Computed values

At the GFN1-xTB (tight binding) level, Ge1 Si4 in R-3m shows a volume of 22.4 Å³/atom.
At the PET-OMat-S (machine-learned potential) level, As1 B1 In1 Sb1 in R3m shows a volume of 22.1 Å³/atom.
According to PBEsol+D3(BJ), As1 In2 P1 in Pmn21 has a volume of 25.8 Å³/atom.
According to DFT-LDA, I8 Ti1 Zr1 in C2 (biaxial ε∥ = -1.5%, (100) plane) has a volume of 34.4 Å³/atom.
At the GGA-PBE level, Ba2ScTaO6 in P4/mmm (-3.6% biaxial strain in the (001) plane) shows a volume of 13.7 Å³/atom.
At the optB88-vdW level, Al4AsN3 in Cm shows a volume of 13.5 Å³/atom.
According to rigid-ion Morse (force field), Mg4Zn3O7 in R-3m (+1.5% uniaxial strain along [0001]) has a volume of 9.4 Å³/atom.
According to GGA-PBEsol, Mg1 O4 Zn3 in P3m1 (+2% [0001] uniaxial strain) has a volume of 11.9 Å³/atom.
At the PET-OMAD-S (machine-learned potential) level, Al2 Ga1 In1 Sb4 in Pm shows a volume of 30.3 Å³/atom.
According to r2SCAN meta-GGA, Sr2TiRuO6 in I4/m has a volume of 12.1 Å³/atom.
At the PET-MAD-S 1.6+D3(BJ) (machine-learned potential) level, trigonal tellurium in P3121 shows a volume of 34.9 Å³/atom. In the lab, it shows a volume of 33.99 Å³/atom (diffraction).
According to revPBE, Cd2 In1 N1 in Cmcm has a volume of 21.3 Å³/atom.
According to PET-OMat-S+D3(BJ) (machine-learned potential), Ca1 F4 Mg1 in Cmc21 (under 16 GPa pressure) has a volume of 10.7 Å³/atom.
At the rev-vdW-DF2 level, boron monophosphide (BP) in P-6m2 shows a volume of 16.0 Å³/atom. In the lab, BP (F-43m) shows a volume of 11.77 Å³/atom (diffraction).
At the PET-OMAD-S+D3(BJ) (machine-learned potential) level, arsenolite (arsenious oxide) shows a volume of 15.1 Å³/atom. In experiments on As2O3 (Fd-3m), the volume is 16.97 Å³/atom (295 K, diffraction).
According to GGA-PBEsol, 8H-zinc monosulfide (under 8 GPa pressure) has a volume of 17.7 Å³/atom. Experimentally, ZnS (8-layer polytype, P63mc) at ambient pressure has a volume of 19.71 Å³/atom (diffraction).
According to PET-OMat-S+D3(BJ) (machine-learned potential), Hf1 O8 Ti1 Zr2 in Cm (biaxial ε∥ = -0.75%, (010) plane) has a volume of 13.4 Å³/atom.
According to PBE+D3(BJ), Pt3 S4 Se2 in P-3m1 has a volume of 18.0 Å³/atom.
According to GGA-PBEsol, Co1 Ir1 Ru1 Ta1 in Pmmm (+1.6% [100] uniaxial strain) has a volume of 13.7 Å³/atom.
According to GGA-PBE, Co2 Cu1 Mo1 in P4/mmm has a volume of 12.0 Å³/atom.
According to BLYP, scandium orthoniobate (ScNbO4) in P-4m2 (under 10 GPa pressure) has a volume of 10.6 Å³/atom.
According to r2SCAN meta-GGA, Pd4SiGe3 in P21/m (at 9 GPa) has a volume of 14.9 Å³/atom.
According to GGA-PBEsol, Ge1 N8 Si5 in Pm (biaxial ε∥ = -2%, (001) plane) has a volume of 10.5 Å³/atom.
According to DFT-LDA, Bi2Sb2S3Te3 in R3m (+1% biaxial strain in the (001) plane) has a volume of 28.0 Å³/atom.